{"compound": "Nb2SnB", "space_group": "No. 194", "method": "r2SCAN", "volume [Å³ per atom]": 16.4}
{"compound": "Eu2BeSi3", "space_group": "P6/mmm", "method": "r2SCAN", "largest atomic moment [μB]": 6.80, "magnetisation [T]": 1.37, "size of the spin polarisation at Fermi level [%]": 59, "lead of parallel spins over the best other order [meV per magnetic atom]": 1}
{"compound": "KCrF3", "space_group": "I4/mcm", "method": "r2SCAN+rVV10", "volume [Å³ per atom]": 14.3, "experiment": "volume 14.69 Å³/atom (diffraction)"}
{"compound": "Hg2MnI6", "space_group": "No. 137", "method": "r2SCAN+U+rVV10", "volume [Å³ per atom]": 39.8}